Computed values

formula; symmetry; functional; result; expt.
Mn-Rh-Al compound MnRh4Al3; Pmmm, orthorhombic; r²SCAN; computed bandgap energy 0.00 eV; -
HfCu2Si2; I4/mmm; r²SCAN; "DOS at the Fermi level (SOC included) 0.20 per eV per atom; cohesive energy including spin-orbit coupling 5.01 eV per atom"; -
lithium vanadium oxide (Li2V6O13); C2/m, monoclinic; r2SCAN+U; average volume per atom 11.1 Å^3/atom; volume 11.09 Å³/atom (293 K, diffraction)
barium tin oxide (BaSn2O3); C2/c, monoclinic; r2SCAN shifted to the HSE06 gap; "n at 589 nm along the indicatrix axis 32° from the crystallographic c axis 2.48; refractive index at 589 nm in a direction 32° from the a axis 2.74; index of refraction along b at a wavelength of 589 nm 2.75"; -